Simulation summary

* Ti2ScN in R-3m: PBEsol wavenumber of the lowest-lying optical phonon at the Brillouin zone centre (negative if imaginary) 107.8 cm^-1
* Re8Ge in I4/mmm: PBEsol cell volume per atom 14.7 Å³ per atom
* In3AlNAs3 in P3m1, +2.4% biaxial strain in the (0001) plane: r²SCANh computed E_g^dir 0.201 eV
* 1T-TaS2 in P-3m1: r²SCAN+D3(BJ) ΔE_f -1.26 eV/atom [expt.: TaS2 (P63/mmc): formation enthalpy -354 kJ/mol (powder, Kubaschewski's thermochemical tables)]
* FeCo5Li2 in I4/mmm, ε_[100] = -1.6%, uniaxial: PBEsol net spin moment 1.24 μB per atom
* Co2PtNi3 in R-3m: LDA density of states within about 0.4 eV of the Fermi energy 1.304 states/eV per atom, near-E_F spin polarization -56.15 %, maximum local spin moment 1.733 μB
* Mn23Si6 in Fm-3m, at 1.5 GPa: PBEsol density of states within about 0.4 eV of the Fermi energy 1.092 states/eV per atom, near-E_F spin polarization 9.98 %, G_VRH 98.68 GPa, Hill-averaged Young's modulus 254.7 GPa, c11 300.7 GPa, c12 153.9 GPa
* LaRu3B2 in P6/mmm: MS-B86bl density of states within about 0.2 eV of the Fermi energy 0.687 states/eV per atom